Calculated properties

Q: What does PBE+U give for tistarite (titanium(III) oxide) (remark: doubtful)?
A: The DOS within ~0.2 eV of EF is 0.257 states/eV per atom.

Task: estimate the PBEsol+D3(BJ) result for a neutral Te vacancy (V_Te) in ordered HgSe0.5Te0.5 [R3m, no. 160] (28 atoms per supercell).
Answer: calculated widest band gap in the vicinity of the Fermi level 0.355 eV and calculated energy gap between occupied and unoccupied states 0.074 eV

Q: What does HSE give for a two-dimensional crystal of ZrGeTe4 [Cmc21, no. 36] (2 ML)?
A: The calculated VBM–CBM gap is 0.97 eV.
As measured, ZrGeTe4 (Cmc21) has an optical gap of 0.5 eV (roughly, an indirect gap, at room temperature, from a Tauc plot, on bulk flakes).

Q: What does GGA-PBE give for Ag2Ni3Sn2 [C2/m, no. 12]?
A: The DOS within ~0.2 eV of EF is 0.635 states/eV per atom.

Task: estimate the GGA-PBEsol result for the (010) surface of Al2AsN [Cm] (7.1 Å film).
Answer: CBM depth below vacuum 3.93 eV

Task: estimate the r²SCAN result for a neutral Si vacancy (site 5 of 8) in SnGe3Si8 [P1] (24-atom cell, from the pure elements).
Answer: formation energy E_f 2.07 eV

Q: What does LDA give for ordered ZnSe0.25S0.75 [Cm, no. 8]?
A: The ZnSe–ZnS mixing energy (P63mc endmembers as reference) is 9.034 meV/atom.

Q: What does GGA-PBE give for a film, in (10-10) orientation, of palladium ditelluride (ca. 11 Å thick, outermost tellurium exchanged for chlorine)?
A: The mean NN distance is 2.620 Å, the thickness between the outermost atoms is 9.212 Å and the substituent–host NN distance in the slab is 2.533 Å.